Computed values

With revPBE+D3(BJ), we obtain for ordered CuS0.5Se0.5 [P3m1] a DOS within ~0.2 eV of EF of 0.813 states/eV per atom and an average Fermi velocity of 4.074 10⁵ m/s. With PET-OMAD-S (machine-learned potential), we obtain for InBAlAs3 [Imm2] a formation enthalpy of 0.00 eV/atom. With PBEsol, we obtain for ordered Cd0.5Hg0.5Se [P3m1] (under biaxial strain of -4.5% in the (11-20) plane) (remark: doubtful: the gap is so narrow that the bands may be crossed or inverted) a theoretical bandgap of 0.06 eV. With LDA, we obtain for MnSbSe2I [C2/m] (no spin) a V/N of 22.0 A^3/atom. When MnSbSe2I (C2/m) is measured, the volume is 27.15 Å³/atom (153 K, diffraction). Calculations on Si8C5Ge3 [Pm] with r²SCAN yield a formation enthalpy of 0.40 eV/atom. With PBEsol, we obtain for Ba5As3H [P63/mcm] a theoretical bandgap of 0.42 eV. Calculations on Ca2AlTaO6 [P4/mmm] with PBE (remark: doubtful: it includes the strain energy of another functional's geometry) yield a formation enthalpy of -2.97 eV/atom. With PBE, we obtain for Ti3Mo3CN5 [P3m1] an a-axis length of 2.990 Å, a unit-cell edge length c of 15.41 Å, a calculated density of 7.147 g/cm^3 and a mean nearest-neighbour distance of 2.127 Å.